DFT results

We ran DFT-HSE06 on rhombohedral Pb3MgPtTe5 (space group R3m) and found that its average volume per atom is 29.7 A^3/atom.
We ran DFT-r2SCAN on tetragonal Ba2SeH2 (space group I4/mmm) and found that its formation energy from the elements is -1.30 eV per atom.
When PNO (space group P32) is calculated with DFT-HSE06 (remark: doubtful: it includes the strain energy of another functional's geometry), the E − E(I212121) is 35.35 meV per atom.
We ran DFT-r2SCAN on cubic ScRhZn4 (space group F-43m) and found that its average volume per atom is 14.3 A^3/atom.
We ran MACE-MPA-0 (machine-learned potential) on cubic LiRhNiIn (space group F-43m) and found that its K_0 is 107 GPa.
When tetragonal Ga4SnSb2Te (space group I-42m) is calculated with DFT-PBEsol, the wavenumber of the lowest-lying optical phonon at the Brillouin zone centre (negative if imaginary) is 47.83 cm-1, the direction-averaged lattice contribution to the thermal conductivity at 300 K is 12.11 W/mK, the κ_L (⊥ c, 300 K) is 12.42 W/mK and the average lattice thermal conductivity of the isotopically pure crystal at 300 K is 12.30 W/mK.
We ran vdW-DF-C09 on trigonal Cu3O (space group P-31m) (pressure: 3 GPa) and found that its near-Fermi-level density of states (DOS, window half-width ≈ 0.2 eV) is 0.227 states/eV per atom.
We ran PET-OMAD-S (machine-learned potential) on orthorhombic NbAl (space group Pnma) and found that its formation energy from the elements is -0.24 eV per atom.
We ran DFT-HSE06 on monoclinic MgZn3SSe3 (space group Cm) and found that its formation energy from the elements is -1.02 eV per atom.
We ran DFT-r2SCAN on orthorhombic magnesium orthogermanate (Mg2GeO4) (space group Cmc21) and found that its static ε_r is 18.3.
When tetragonal Rb5AgO2Te (space group P4/mmm) is calculated with DFT-PBEsol, the ε_∞ (isotropic average) is 3.509 and the polarization-averaged long-wavelength refractive index is 1.873.
We ran DFT-r2SCAN on tetragonal RbKCaH4 (space group I4mm) (+5.4% [001]/[100] shear strain) (remark: without LO-TO splitting) and found that its highest-frequency Γ mode without LO–TO splitting is 1211 cm-1.
We ran DFT-PBEsol on monoclinic VMoSb4 (space group Cm) and found that its wavenumber of the lowest-lying optical phonon at the Brillouin zone centre (negative if imaginary) is 92.52 cm-1.
When NaLi5O6 (space group Cm) is calculated with AFQMC, the E_coh is 3.625 eV per atom.
When Ag4Zn2Si2Se3S5 (space group P1) is calculated with DFT-PBEsol, the computed band gap is 1.35 eV.
When monoclinic Cs3LaY2S6 (space group Cm) is calculated with PET-OMat-S (machine-learned potential), the wavenumber of the lowest-lying optical phonon at the Brillouin zone centre (negative if imaginary) is 53.00 cm-1.
When WMo2 (space group P-1) (-3% biaxial strain in the (010) plane) is calculated with PET-MAD-S 1.6 (machine-learned potential) (remark: without LO-TO splitting), the highest-frequency Γ mode without LO–TO splitting is 241 cm-1.
We ran DFT-r2SCAN on rhombohedral Sr2Au3Ge (space group R-3m) and found that its wavenumber of the lowest-lying optical phonon at the Brillouin zone centre (negative if imaginary) is 36.84 cm-1.
We ran optB86b-vdW on orthorhombic mercury(I) iodide (HgI) (space group Cmme) and found that its near-Fermi-level density of states (DOS, window half-width ≈ 0.2 eV) is 0.844 states/eV per atom and its average electron speed at the Fermi level is 3.221 10⁵ m/s.
We ran DFT-PBEsol on orthorhombic lead tetroxide (Pb3O4) (space group Pbam) (+1.5% (100) biaxial strain, out-of-plane dimension fixed) and found that its static ε_r is 26.3. Experiment gives unstrained Pb3O4 (P42/mbc) a static permittivity of 17.8.
We ran DFT-PBEsol on monoclinic Ga3PAsSb (space group Cm) and found that its CBM effective mass is 0.04 mₑ.
We ran DFT-r2SCAN on rhombohedral CdZn4S3Se2 (space group R3m) and found that its static ε_r is 9.1.
We ran r²SCAN+D3(BJ)-ATM+SOC on tetragonal Mg3Rh4Al (space group P4/mmm) and found that its formation energy from the elements is -0.68 eV per atom.
We ran DFT-HSE06 on monoclinic Cs2K3NaH4F2 (space group C2) and found that its computed smallest direct gap is 4.290 eV.
We ran DFT-HSE06 on trigonal Cs2Y2S3Te (space group P3m1) ((0001) biaxial strain, ε = -1.5%) and found that its computed band gap is 1.50 eV.
When orthorhombic La2Au (space group Immm) is calculated with r²SCAN+SOC, the near-Fermi-level density of states (DOS, window half-width ≈ 0.4 eV) is 1.262 states/eV per atom.
When hexagonal Ti3AsN2 (space group P63/mmc) is calculated with DFT-PBEsol, the formation energy from the elements is -1.56 eV per atom.
When tetragonal LaScV2O8 (space group I-4m2) is calculated with DFT-PBEsol, the isotropic shear modulus μ (Hill approximation) is 41.97 GPa, the aggregate Young's modulus Y (VRH) is 113.5 GPa, the max. Γ phonon freq. (computed cell) is 915.2 cm-1, the LaVO4–ScVO4 mixing energy (I41/amd endmembers as reference) is 60.48 meV per atom, the ν (Hill average) is 0.352 and the v_L (polycrystal) is 6.535 km s⁻¹.
We ran DFT-r2SCAN on hexagonal zinc(II) sulfide (pressure: 6 GPa) and found that its volumetric change is -6.328 %.
When L10 NiFe is calculated with r²SCAN+SOC, the magnetic moment per atom is 1.77 Bohr magnetons per atom. When Fe0.5Ni0.5 (alloy, Fm-3m) is measured, the saturation moment per atom is 1.56 μB (single crystal, 300 K, disordered, volume magnetization).
We ran rVV10 on monoclinic Ga2Al2TeSe5 (space group Cm) and found that its directionally averaged hole effective mass (harmonic mean) is 0.313 mₑ, its isotropic shear modulus μ (Hill approximation) is 17.77 GPa, its aggregate Young's modulus Y (VRH) is 45.80 GPa, its max. Γ phonon freq. (computed cell) is 305.5 cm-1, its GaAlSe3–GaAlTe3 mixing energy (Cmc21 endmembers as reference) is 18.89 meV per atom and its ν (Hill average) is 0.288.
When cotunnite (lead dichloride) is calculated with DFT-PBEsol, the computed smallest direct gap is 3.832 eV. As measured, it has a band gap of 4.86 eV (probably a direct gap, at an unstated temperature, from optical spectra, on microcrystals embedded in NaCl).